Task: estimate the PBE+D3(BJ) result for Ag2Al3 (P-3m1).
Answer: volume per atom 17.6 Å³ per atom

Task: estimate the PBE result for GeSb2SeTe3 (Imm2).
Answer: volume per atom 32.2 Å³ per atom

Task: estimate the PBEsol result for ZrTa6C7 (R-3m) ((0001) biaxial strain, ε = +0.75%).
Answer: volume per atom 11.3 Å³ per atom

Task: estimate the SevenNet-l3i5 (machine-learned potential) result for ordered Zr0.8Hf0.2O2 (R-3m).
Answer: volume per atom 11.3 Å³ per atom

Task: estimate the PBE result for ordered In0.4Ga0.6P (C2).
Answer: volume per atom 22.9 Å³ per atom

Q: What does rigid-ion Morse (force field) give for Ca4ZnO5 (R-3m)?
A: The volume per atom is 12.7 Å³ per atom.

Q: What does PBE give for TiSi (Cmmm) (+2% uniaxial strain along [010])?
A: The volume per atom is 14.8 Å³ per atom.

In experiments on SnO2 (P42/mnm), the volume is 11.91 Å³/atom (diffraction).
Q: What does MACE-MPA-0+D3(BJ) (machine-learned potential) give for SnO2 (P6222)?
A: The volume per atom is 22.5 Å³ per atom.

Q: What does PBE give for Pb2ZrTiO6 (P4mm)?
A: The volume per atom is 14.4 Å³ per atom.

Q: What does MACE-MPA-0 (machine-learned potential) give for MnCrP2 (P-6m2) (external pressure of 3 GPa)?
A: The volume per atom is 11.4 Å³ per atom.

As measured, unstrained SiC (6-layer polytype, P63mc) has a volume of 10.36 Å³/atom (diffraction).
Q: What does PBEsol give for 6H-SiC (P63mc) ((11-20) biaxial strain, ε = -2.4%)?
A: The volume per atom is 9.9 Å³ per atom.

Q: What does PET-OMAD-S (machine-learned potential) give for CaAl2HfO6 (Imm2) (+2.4% uniaxial strain along [100])?
A: The volume per atom is 10.0 Å³ per atom.